Calculated properties

crystal, space group, case, experiment, theory, remark, result
RuTiO4, P21/c, [001]–[010] shear strain: +3.38%, -, PBEsol, -, density of states within about 0.4 eV of the Fermi level 0.650 states/eV per atom; spin polarisation near the Fermi level -12.89 %; largest spin moment on one atom 0.391 μB; energy relative to the unstrained cell 4.264 meV/atom; shear stress 4.243 GPa
B2 AgLu, -, -, -, PBEsol, -, density of states within about 0.2 eV of the Fermi level 0.550 states/eV per atom; mean Fermi velocity 6.267 10⁵ m/s
SrSnO3, Pm-3m, on the lattice of SrTiO3, -, WC, -, shear modulus (Hill average) 128.2 GPa; Young's modulus (Hill average) 332.8 GPa; elastic constant C11 528.5 GPa; elastic constant C12 148.1 GPa; elastic constant C44 97.90 GPa
ZrS2 (zirconium disulfide), -, 2D sheet, -, PBE, -, mean in-plane Young's modulus of the sheet 72.54 N/m
SnSbCl, P3m1, -, -, SCAN, doubtful, density of states within about 0.2 eV of the Fermi level 0.208 states/eV per atom
Ta3CuO8, Pmmn, -, -, PBE, doubtful: it includes the strain energy of another functional's geometry, formation energy -2.51 eV per atom
GaBiO3, R3c, -, -, PBEsol, -, volume 12.0 Å³ per atom
Sn3Ge6Si, R3m, -1% biaxial strain in the (0001) plane, -, TPSS, -, density of states within about 0.2 eV of the Fermi level 0.044 states/eV per atom
FeAs (iron arsenide), Pnma, at the lattice parameters of FeP, -, PBEsol, doubtful, density of states within about 0.2 eV of the Fermi level 0.325 states/eV per atom
MgNaBO3, C2/c, -, -, LDA, -, mean electron effective mass 0.46 electron masses
rocksalt cobalt(II) oxide, Fm-3m, -, "ordered moment 3.8 μB (NaCl type, for Co, extrapolated to 0 K)", RPBE, not the ground state, density of states within about 0.2 eV of the Fermi level 1.971 states/eV per atom; mean Fermi velocity 0.920 10⁵ m/s; spin polarisation near the Fermi level -89.08 %; largest spin moment on one atom 2.558 μB
TiCo, Pm-3m, at the lattice parameters of CoAl, -, r²SCAN, doubtful; without LO-TO splitting, highest zone-center phonon frequency 318 cm⁻¹
Ca2Hg3Ge, R-3m, +2% uniaxial strain along [11-20], -, PET-OMat-S (machine-learned potential), -, volume 25.4 Å³ per atom
La2BiAlO6, C2/m, -, -, MACE-MPA-0 (machine-learned potential), -, volume 14.0 Å³ per atom
Ti3Ge3S2O2, C2, -, -, LDA, doubtful: it includes the strain energy of another functional's geometry, formation energy -1.16 eV per atom
CaSrC2O6, Pmc21, "under biaxial strain of +2.25% in the (001) plane, other dimensions fixed", -, LDA, -, calculated band gap 4.56 eV
WReS2Se2, P3m1, at 1.5 gigapascals, -, PBE+D3(BJ), -, volume 17.8 Å³ per atom
ZrO2, P42/nmc, -1% uniaxial strain along [100], unstrained ZrO2 (P42/nmc): volume 11.13 Å³/atom (diffraction), PBEsol, -, volume 11.1 Å³ per atom
CuInO2, P4mm, at 8 GPa, -, PBE, doubtful, change in volume -12.27 %
SnZrBa2O6, Fm-3m, +2% isotropic strain within the (001) plane, -, PBE, -, volume 15.3 Å³ per atom
Eu2Co14Al3, R-3m, -, -, PBE+U, -, formation energy -0.05 eV per atom
vacancy-ordered double perovskite rubidium hexabromostannate, -, -0.75% isotropic strain within the (001) plane, -, GLLB-SC, doubtful, hole mass (harmonic mean over directions) 1.273 m_e
ReMo2NbS8, Imm2, -, -, PET-MAD-S 1.6+D3(BJ) (machine-learned potential), -, formation energy -1.05 eV per atom
Co12Fe5Sm2C, C2/m, -, -, PBE, -, volume 12.7 Å³ per atom